Computed values

| formula | symmetry | system | functional | result | expt. |
|---|---|---|---|---|---|
| Ti3BaO7 | P21/m | (010) face | r²SCAN | specific surface energy 0.8 J m-2 | - |
| Zr8In | I4/mmm | - | r²SCAN | bulk modulus 94 GPa | - |
| Y3NaGeS3 | I4132 | - | r²SCAN | shear modulus of elasticity 47 GPa; Young's modulus (Y) 114 GPa | - |
| Al8Cd8MgNa6P16 | P1 | - | HSE06 | theoretical energy band gap 2.1 eV | - |
| Y4O5Se | P-3m1 | - | the study of doping limits (r2SCAN, against HSE06's band edges) | E_pin(p-type) − E_VBM -0.34 eV; EC − EF at the n-type doping limit -0.48 eV | - |
| ReNaN2 | P-6m2 | - | r2SCANh | theoretical Eg^dir 2.70 eV; theoretical electronic band gap Eg with SOC included 0.69 eV; ρ_calc 9.48 g/cm³; energy relative to competing phases 12 meV atom⁻¹ | - |
| WRbO3 | Pm-3m | - | PBEsol | total magnetic moment per atom 0.0 Bohr magnetons per atom | - |
| BaLuGaO2S2 | Pnma | - | r2SCAN+U, at the ground state's structure | estimated depth of the Ce³⁺ 5d level below the conduction band edge 0.67 eV | - |
| Co3Rh4Ge | I4/mmm | - | r²SCAN | ρ_calc 10.47 g/cm³; energy relative to competing phases 78 meV atom⁻¹; cohesive energy (E_coh) 5.09 eV per atom; DOS at the Fermi level 0.54 per eV per atom | - |
| MgSO4 | I-4 | - | r²SCAN | V/N 17 Å³/atom | MgSO4 (Pnma): volume 11.30 Å³/atom (4 K, diffraction) |
| AlIn2Sb3 | I-4m2 | - | r2SCAN+rVV10 | ρ_calc 5.26 g/cm³; energy relative to competing phases 8 meV atom⁻¹; cohesive energy (E_coh) 3.11 eV per atom | - |
| GaZnIO6 | P312 | - | r2SCAN+rVV10 | shear modulus of elasticity 110 GPa; Young's modulus (Y) 282 GPa | - |
| Ca3PbSe3S | Pm-3m | - | r2SCAN+rVV10 | formation energy from the elements -1.9 eV per atom | - |
| CdLuAsSe | P63mc | neutral missing Se atom | r2SCAN+rVV10 | net magnetic moment of the vacancy supercell relative to the pristine supercell 0.00 μB | - |
| Ce2AsO2 | Pnma | - | r²SCAN | formation energy from the elements -2.9 eV per atom | - |
| BaZr4Tc3Bi | P4/nmm | - | PBEsol | total magnetic moment per atom 0.0 Bohr magnetons per atom | - |
| Ta2Sr2O7 | Fd-3m | interstitial He | r²SCAN | He binding energy (one added atom) -1.02 eV; relaxation volume Ω_rel of an interstitial helium atom 2.2 Å³; change in total magnetic moment of the cell on adding one He atom 0.00 μB | - |
| LiHoO2 | P21/c | - | r²SCAN | formation energy from the elements -3.2 eV per atom | - |
| Zr4ZnN5 | Pmm2 | - | r2SCAN-L | ρ_calc 5.92 g/cm³; DOS at the Fermi level 0.21 per eV per atom | - |
| K3BiPa2O9 | Cmmm | neutral O vacancy, O-rich | r²SCAN | formation enthalpy 1.8 eV | - |
| VTi4N5 | P63/mmc | - | r²SCAN | ρ_calc 5.56 g/cm³; energy relative to competing phases 54 meV atom⁻¹; cohesive energy (E_coh) 6.51 eV per atom; DOS at the Fermi level 0.36 per eV per atom | - |
| Ga4As2O9 | P2/m | - | r²SCAN | formation energy from the elements -1.8 eV per atom | - |
| MnFe3AuN4 | Cm | - | r²SCAN | V/N 12 Å³/atom | - |
| Al2Mg2LiPTe4 | C2221 | - | r²SCAN | theoretical energy band gap 0.9 eV | - |